First-principles data

CoNi2CuAl4 (#47) | DFT (PBE) | V/N 12.3 Å^3/atom
BiAl3O6 (#146) | MACE-MPA-0 (machine-learned potential) | V/N 10.3 Å^3/atom
4H-PbI2 | DFT (LDA) | V/N 39.1 Å^3/atom; vs experimental value: volume = 41.84 Å³/atom (diffraction)
zincblende HgSe (#216) | DFT (PBE) | V/N 30.7 Å^3/atom; vs experimental value: volume = 27.98 Å³/atom (diffraction)
TiO2 (#152), -1% isotropic strain within the (0001) plane | GFN1-xTB (tight binding) | V/N 16.9 Å^3/atom; vs experimental value: unstrained TiO2 (P42/mnm): volume = 10.39 Å³/atom (300 K, diffraction)
orthorhombic La2TiO5, uniaxial strain ∥ [100]: +0.8% | DFT (r2SCAN) | V/N 15.5 Å^3/atom; vs experimental value: unstrained La2TiO5 (Pnma): volume = 15.47 Å³/atom (diffraction)
HgSO4 (#31) | DFT (PBEsol) | V/N 12.9 Å^3/atom; vs experimental value: volume = 12.59 Å³/atom (diffraction)
Al (#225) | DFT (LDA) | V/N 15.6 Å^3/atom; vs experimental value: volume = 16.41 Å³/atom (diffraction)
zincblende ZnO | PBE+D3(BJ) | V/N 12.1 Å^3/atom; vs experimental value: ZnO (P63mc): volume = 11.80 Å³/atom (diffraction)
SrFe5O8 (#83) | PBE+U | V/N 14.8 Å^3/atom
AgTlI2 (#140), +1% isotropic strain within the (001) plane | DFT (PBEsol) | V/N 32.2 Å^3/atom; vs experimental value: unstrained AgTlI2 (I4/mcm): volume = 33.30 Å³/atom (diffraction)
MgZn5O6 (P3m1), -3% biaxial strain in the (10-10) plane | PET-OMAD-S (machine-learned potential) | V/N 11.5 Å^3/atom
LiAlO2 (#139), at p = 8 GPa | PBE+D3(BJ) | V/N 9.8 Å^3/atom; vs experimental value: LiAlO2 (P41212) at ambient pressure: volume = 10.43 Å³/atom (345 K, diffraction)
Pb4SSe3 (#47) | DFT (PBEsol) | V/N 27.7 Å^3/atom
HfTi3O8 (#10) | SevenNet-0+D3(BJ) (machine-learned potential) | V/N 11.0 Å^3/atom
AuGaSeTe (#99) | PET-OMat-S (machine-learned potential) | V/N 29.0 Å^3/atom